Computed values

When LaHfNbO6 [P-31c] (+1% biaxial strain in (0001), no Poisson relaxation) is calculated with HSE06 hybrid DFT, the computed E_gap is 5.34 eV.
We ran PET-OMat-S (machine-learned potential) on La2GaTe [P4/mmm] (remark: without LO-TO splitting) and found that its highest Γ-point phonon frequency is 149 1/cm.
We ran MS-PBEl on Ca2CdZn2Te5 [I-4m2] and found that its harmonic mean of the directional hole effective masses is 0.500 mₑ.
When chlorine azide [Cmc21] is calculated with DFT-LDA, the computed lowest direct bandgap is 1.835 eV.
When Ca2Zn3La [P4/mmm] is calculated with SevenNet-0 (machine-learned potential), the GH is 18.23 GPa, the modulus of elasticity (Hill average) is 47.32 GPa, the elastic constant C11 is 60.76 GPa, the elastic constant C12 is 29.44 GPa, the elastic constant C13 is 27.22 GPa and the elastic constant C33 is 61.46 GPa.
When Hf3TaO [Pm-3m] (+1.5% uniaxial strain along [110]) is calculated with HISS+SOC, the V/N is 17.6 Å^3/atom.
When CuAgZnGeS4 [I-4] (+1.12% shear strain between [110] and [001]) is calculated with PET-OMAD-S (machine-learned potential), the lowest Γ-point phonon frequency excluding acoustic modes (imaginary reported as negative) is 59.88 1/cm.
When HfSn2PtS8 [C2/m] is calculated with DFT (PBEsol) (remark: doubtful), the orientationally averaged electronic relative permittivity εr,∞ is 9.174 and the directionally averaged long-wavelength refractive index is 3.029.
When Zr2CO [P4/mmm] is calculated with HSE06 hybrid DFT, the density of states N(E) averaged over approximately EF ± 0.2 eV is 0.310 states/eV per atom, the avg. Fermi velocity vF is 8.623 10⁵ m/s, the GH is 149.2 GPa, the modulus of elasticity (Hill average) is 370.6 GPa, the elastic constant C11 is 418.3 GPa and the elastic constant C12 is 201.0 GPa.
When ordered Mo0.75W0.25O3 [P1] is calculated with HSE06 hybrid DFT, the computed lowest direct bandgap is 2.855 eV.
We ran r2SCAN meta-GGA on GaAlN2 [R3m] (-1% uniaxial strain along [11-20]) and found that its mean transverse strain ε_trans is 0.234 %.
When AgCuAl4 [R-3m] is calculated with DFT (PBEsol), the basal-plane resistivity scaling figure of merit (ρ0λ) is 9.701 10⁻¹⁶ Ω m², the out-of-plane (c-axis) ρλ product is 10.76 10⁻¹⁶ Ω m², the Poisson's ratio (Hill) is 0.302, the longitudinal sound velocity vl (polycrystalline) is 5.890 km s⁻¹, the S-wave velocity of the polycrystalline material is 3.134 km s⁻¹ and the Debye temperature derived from elastic moduli is 405.8 K.
When CsRb5Au4I2 [C2] is calculated with MACE-MPA-0 (machine-learned potential), the V/N is 46.8 Å^3/atom.
We ran PET-OMAD-S (machine-learned potential) on Ga3Al5As4Bi4 [R3m] and found that its heat of formation is -0.07 eV per atom.
We ran DFT (PBEsol) on TiTaNb4N6 [P-6m2] and found that its elastic constant C33 is 670.3 GPa, its elastic constant C44 is 179.3 GPa, its Poisson's ratio (Hill) is 0.251, its longitudinal sound velocity vl (polycrystalline) is 8.085 km s⁻¹, its S-wave velocity of the polycrystalline material is 4.659 km s⁻¹ and its Debye temperature derived from elastic moduli is 708.9 K.
When RuWO5 [I4mm] is calculated with DFT (PBEsol), the V/N is 16.8 Å^3/atom.
When Y3O [R-3c] is calculated with DFT (PBEsol), the density of states N(E) averaged over approximately EF ± 0.2 eV is 1.054 states/eV per atom.
We ran HSE06 hybrid DFT on CuSi2 [Fm-3m] and found that its lowest Γ-point phonon frequency excluding acoustic modes (imaginary reported as negative) is 210.7 1/cm.
We ran PET-MAD-S 1.6 (machine-learned potential) on GaAl3Sb3As [Pmm2] and found that its heat of formation is -0.30 eV per atom.
We ran DFT (PBEsol) on MgAl2SnAs4 [I-42m] and found that its heat of formation is -0.34 eV per atom.
We ran SevenNet-0 (machine-learned potential) on Ca4AuCu [I422] (-2% biaxial strain in the (001) plane) (remark: without LO-TO splitting) and found that its highest Γ-point phonon frequency is 169 1/cm.
When Sr6N2BiSb [Fm-3m] is calculated with DFT-LDA, the V/N is 26.4 Å^3/atom.
We ran PET-MAD-S 1.6 (machine-learned potential) on Li2CdGeS2Te2 [Fmm2] and found that its V/N is 25.8 Å^3/atom.
We ran DFT (PBEsol) on sodium hafnate [C2/c] and found that its CBM effective mass is 0.50 mₑ.
When Be2Zn3CdSe2Te4 [C2] is calculated with r2SCAN meta-GGA, the mass per unit volume is 5.396 g/cm3, the average nearest-neighbor distance is 2.498 Å, the unit-cell edge length a is 5.867 Å, the lattice constant b is 17.79 Å, the c is 5.867 Å and the interaxial angle β in the conventional cell is 90.30 degrees.
We ran r²SCAN+rVV10 on Zr3S2Se4 [P-3m1] and found that its computed E_gap is 0.57 eV.
When AgZnInS3 [Cm] is calculated with DFT (PBEsol), the computed E_gap is 0.35 eV.
We ran revPBE0 on cooperite (platinum(II) sulfide) (under +2.25% shear between [110] and [001]) and found that its computed lowest direct bandgap is 2.521 eV. In the lab, unstrained PtS (P42/mmc) shows an optical gap of 0.8 eV (300 K, direct).
When AgCu2AuSn2 [I4mm] (under +5.4% shear between [110] and [001]) is calculated with DFT (PBEsol) (remark: without LO-TO splitting), the highest Γ-point phonon frequency is 184 1/cm.
We ran HSE06 hybrid DFT on delafossite silver gallium oxide [R-3m] (under +4.5% shear between [1-100] and [11-20]) and found that its computed lowest direct bandgap is 3.420 eV. Measurements on unstrained AgGaO2 (β, cristobalite structure, Pna21) find a band gap of 2.18 eV.
When carbon [Fd-3m] (under uniaxial strain of +2.4% in the [111] direction) is calculated with DFT (PBEsol), the V/N is 5.7 Å^3/atom. When unstrained C (Fd-3m) is measured, the volume is 5.67 Å³/atom (313 K, diffraction).
We ran HSE06 hybrid DFT on Ta2W2Nb [I4mm] (remark: without LO-TO splitting) and found that its highest Γ-point phonon frequency is 226 1/cm.